DFT results

Within r2SCAN+U, Hg2Mo2O7 [P2/c, No. 13] is found to have a volume of 15.2 Å3/atom. antiperovskite Mn3PtN was studied in r2SCAN, where its volume equals 12.7 Å3/atom. Experimentally, it has a volume of 12.53 Å³/atom (diffraction). Within r2SCAN+U, Ca2TaMoO6 [P21/m, No. 11] is found to have a volume of 12.3 Å3/atom. Sc5O6 [C2/m] was studied in r2SCAN, where its volume equals 11.6 Å3/atom.